DFT results

We ran DFT (PBE) on InHF2 (#123) and found that its lattice constant a is 4.254 Å, its lattice constant c is 3.709 Å, its density is 3.805 g/cm³, its mean distance to the nearest neighbour is 1.991 Å, its shortest distance from F to its first shell of neighbours is 2.127 Å and its longest distance from F to its first shell of neighbours is 2.127 Å.
When Ag5PS4Cl2 (#38) is calculated with DFT (PBE), the lattice constant a is 7.448 Å, the lattice constant b is 11.23 Å, the lattice constant c is 6.353 Å, the density is 4.807 g/cm³, the mean distance to the nearest neighbour is 2.352 Å and the shortest distance from Cl to its first shell of neighbours is 2.615 Å. Measurements on it find a = 7.409, b = 11.143, c = 6.258 Å (diffraction, on the paper's own axes).
When W3MoS3Se5 (P3m1) (-3% uniaxial strain along [11-20]) is calculated with PBE+D3(BJ), the lattice constant a is 3.220 Å, the lattice constant c is 25.18 Å, the density is 8.518 g/cm³, the mean distance to the nearest neighbour is 2.457 Å, the shortest distance from Se to its first shell of neighbours is 2.512 Å and the longest distance from Se to its first shell of neighbours is 2.543 Å.
When Ni4In7Sb (R3m) (+1.2% biaxial strain in the (0001) plane) is calculated with DFT (PBE), the lattice constant a is 4.453 Å, the lattice constant c is 43.04 Å, the density is 7.820 g/cm³, the mean distance to the nearest neighbour is 2.673 Å, the shortest distance from Sb to its first shell of neighbours is 2.628 Å and the longest distance from Sb to its first shell of neighbours is 2.702 Å.